MnFe2Ga3 (space group Cmmm), Ru substituting for Fe, 1 in 12 | r2SCAN meta-GGA (remark: doubtful: two programs disagree under PBEsol) | lattice parameter along the a axis: 3.753 Å
Si2GeSn (space group Imm2) | GGA-PBEsol | lattice parameter along the a axis: 4.064 Å | lattice parameter b: 13.39 Å | lattice parameter c: 7.047 Å
cubic NaInGe (space group F-43m, #216), Mg_Na defect, 1 of 8 replaced | r2SCAN meta-GGA | lattice parameter along the a axis: 6.619 Å | mean dopant-site bond length (CN = 4): 2.768 Å | ΔV/V (per-atom volumes): 0.823 %
monoclinic MgNd2TiO6 (space group P21/c, #14) | GGA-PBEsol | lattice parameter along the a axis: 5.408 Å | lattice parameter b: 5.592 Å | lattice parameter c: 9.410 Å | ρ: 6.510 g/cc | mean nearest-neighbor separation: 2.036 Å | β (conventional cell): 125.1 deg; vs observed: a = 5.46 Å (295 K, joint Rietveld fit of neutron and X-ray powder diffraction, on the paper's own axes)
trigonal HfTi4Se8Te2 (space group P-3m1, #164), Zr_Ti defect (site 1 of 2), 1 of 12 replaced | r²SCAN+D3(BJ) | lattice parameter along the a axis: 3.633 Å | lattice parameter c: 30.92 Å | mean dopant-site bond length (CN = 6): 2.663 Å | ΔV/V (per-atom volumes): 1.250 %
tetragonal FeRh2Pt9 (space group P4/mmm, #123), Mn_Fe defect, 1 of 4 replaced | r2SCAN meta-GGA | lattice parameter along the a axis: 3.902 Å | lattice parameter c: 11.72 Å | mean dopant-site bond length (CN = 12): 2.755 Å | ΔV/V (per-atom volumes): 0.143 %
VRu3, (111)-cut slab, ≈9-Å-thick layer | GGA-PBEsol | lattice parameter along the a axis: 5.314 Å | mean nearest-neighbor separation: 2.499 Å | separation of the outermost nuclei along the surface normal: 6.400 Å
monoclinic Sc2PtSn (space group P21/m, #11) | r2SCAN meta-GGA | lattice parameter along the a axis: 5.721 Å | lattice parameter b: 4.414 Å | lattice parameter c: 7.116 Å | ρ: 8.056 g/cc | mean nearest-neighbor separation: 2.806 Å | β (conventional cell): 112.2 deg
BaPdO3 (space group P63mc) | r2SCAN meta-GGA | lattice parameter along the a axis: 5.719 Å | lattice parameter c: 5.334 Å | ρ: 6.413 g/cc | mean nearest-neighbor separation: 2.165 Å | mean interatomic distance between palladium and its 6 nearest neighbouring atoms: 2.017 Å
Hf4ZrS9Te (space group P3m1) | r²SCAN+D3(BJ) | lattice parameter along the a axis: 3.666 Å | lattice parameter c: 29.89 Å
hexagonal Hf2Co3Ge (space group P63/mmc, #194) | r2SCAN meta-GGA | lattice parameter along the a axis: 4.993 Å | lattice parameter c: 7.635 Å | ρ: 12.22 g/cc | mean nearest-neighbor separation: 2.531 Å | shortest interatomic distance: 2.415 Å
HgZn3S4 (space group Pm) | HSE06 hybrid DFT | lattice parameter along the a axis: 6.428 Å | lattice parameter b: 3.904 Å | lattice parameter c: 6.807 Å
antiperovskite Sc3InN, O_N defect, 1 of 8 replaced | r2SCAN meta-GGA | lattice parameter along the a axis: 4.452 Å | mean dopant-site bond length (CN = 6): 2.251 Å | ΔV/V (per-atom volumes): -0.153 %
NiAs-type MgTe (space group P63/mmc), Y substituting for Mg, 1 in 18 | r2SCAN meta-GGA | lattice parameter along the a axis: 4.222 Å | lattice parameter c: 6.898 Å | mean dopant-site bond length (CN = 6): 3.053 Å | ΔV/V (per-atom volumes): 1.415 %
orthorhombic Sc3S4 (space group Cmmm, #65), Bi_Sc defect (site 2 of 2), 1 of 12 replaced | r2SCAN meta-GGA | lattice parameter along the a axis: 7.522 Å | lattice parameter b: 10.36 Å | lattice parameter c: 3.718 Å | mean dopant-site bond length (CN = 6): 2.728 Å | ΔV/V (per-atom volumes): 3.390 %
monoclinic CaPdF5 (space group C2/c, #15), O_F defect (site 1 of 3), 5% O doping | r2SCAN meta-GGA | lattice parameter along the a axis: 8.919 Å | lattice parameter b: 6.515 Å | lattice parameter c: 7.668 Å
Pb8Se3Te5 (space group P2/m) | r2SCAN meta-GGA | lattice parameter along the a axis: 9.042 Å | lattice parameter b: 6.436 Å | lattice parameter c: 10.10 Å | ρ: 8.001 g/cc | mean nearest-neighbor separation: 3.143 Å | β (conventional cell): 116.6 deg
monoclinic Ti6V2CN3 (space group Cm, #8) | r2SCAN meta-GGA | lattice parameter along the a axis: 9.679 Å | lattice parameter b: 4.043 Å | lattice parameter c: 8.377 Å
cubic CoNiAs (space group F-43m, #216) | r2SCAN meta-GGA | lattice parameter along the a axis: 5.367 Å
2H Cu3Al martensite, Ga_Cu defect (site 1 of 2), 1 of 24 replaced | r2SCAN meta-GGA | lattice parameter along the a axis: 4.192 Å | lattice parameter b: 5.194 Å | lattice parameter c: 4.470 Å | mean dopant-site bond length (CN = 12): 2.608 Å | ΔV/V (per-atom volumes): 0.982 %
Sr2ZnO3 (space group Pnma), Hg substituting for Zn, 1 in 8 | HSE06 hybrid DFT | lattice parameter along the a axis: 7.310 Å | lattice parameter b: 3.486 Å | lattice parameter c: 14.00 Å | mean dopant-site bond length (CN = 4): 2.230 Å | ΔV/V (per-atom volumes): 1.584 %
2H-ScCuO2 (space group P63/mmc, #194), Hf_Sc defect, 1 of 8 replaced | r2SCAN meta-GGA | lattice parameter along the a axis: 3.220 Å | lattice parameter c: 11.40 Å | mean dopant-site bond length (CN = 6): 2.101 Å | ΔV/V (per-atom volumes): 0.681 %
monoclinic HfNb2C2 (space group C2/m, #12), Mo_Nb defect, 1 of 14 replaced | r2SCAN meta-GGA | lattice parameter along the a axis: 5.413 Å | lattice parameter b: 9.867 Å | lattice parameter c: 3.218 Å | mean dopant-site bond length (CN = 4): 2.151 Å | ΔV/V (per-atom volumes): -0.538 %
tetragonal silver aluminum telluride (space group I-42d, #122), As_Al defect, 1 of 8 replaced | r2SCAN meta-GGA | lattice parameter along the a axis: 6.420 Å | lattice parameter c: 12.10 Å | mean dopant-site bond length (CN = 4): 2.795 Å | ΔV/V (per-atom volumes): 1.258 %
tetragonal Y2ZrSb3 (space group I4/mmm, #139), Bi_Sb defect (next to 2 Y and 4 Zr), 1 of 15 replaced | r2SCAN meta-GGA | lattice parameter along the a axis: 4.306 Å | lattice parameter c: 18.21 Å | mean dopant-site bond length (CN = 6): 3.147 Å | ΔV/V (per-atom volumes): 0.501 %
monoclinic Ca2IrNiO6 (space group C2/m, #12), Pd_Ir defect, 1 of 4 replaced | r2SCAN meta-GGA | lattice parameter along the a axis: 9.380 Å | lattice parameter b: 5.375 Å | lattice parameter c: 5.459 Å | mean dopant-site bond length (CN = 6): 2.016 Å | ΔV/V (per-atom volumes): -0.976 %
Sc4RuCu (space group P4/mmm) | r2SCAN meta-GGA | lattice parameter along the a axis: 3.225 Å | lattice parameter c: 11.58 Å | ρ: 4.751 g/cc | mean nearest-neighbor separation: 2.765 Å | mean interatomic distance between copper and its 8 nearest neighbouring atoms: 2.786 Å
delafossite CuGaO2 (space group R-3m), P substituting for Ga, 14.3% P | r2SCAN meta-GGA | lattice parameter along the a axis: 3.012 Å | lattice parameter c: 17.23 Å | mean dopant-site bond length (CN = 6): 2.126 Å | ΔV/V (per-atom volumes): 3.061 %
tetragonal La3Al2O7 (space group I4/mmm, #139), Ce_La defect (9-fold site), 1 of 12 replaced | GGA-PBEsol | lattice parameter along the a axis: 3.754 Å | lattice parameter c: 20.03 Å | mean dopant-site bond length (CN = 9): 2.619 Å | ΔV/V (per-atom volumes): -0.245 %
tetragonal CuGaSnSe4 (space group I-4, #82) | r2SCAN meta-GGA | lattice parameter along the a axis: 5.611 Å | lattice parameter c: 11.19 Å
U2O2Te (space group I4/mmm) | GGA-PBEsol | lattice parameter along the a axis: 3.878 Å | lattice parameter c: 12.15 Å | ρ: 11.55 g/cc | mean nearest-neighbor separation: 2.492 Å | shortest interatomic distance: 2.294 Å; vs observed: a = 3.964, c = 12.564 Å (tetragonal)
chalcopyrite magnesium germanium phosphide, Rh_Mg defect, 1 of 8 replaced | r2SCAN meta-GGA | lattice parameter along the a axis: 5.741 Å | lattice parameter c: 10.47 Å | mean dopant-site bond length (CN = 4): 2.305 Å | ΔV/V (per-atom volumes): -1.926 %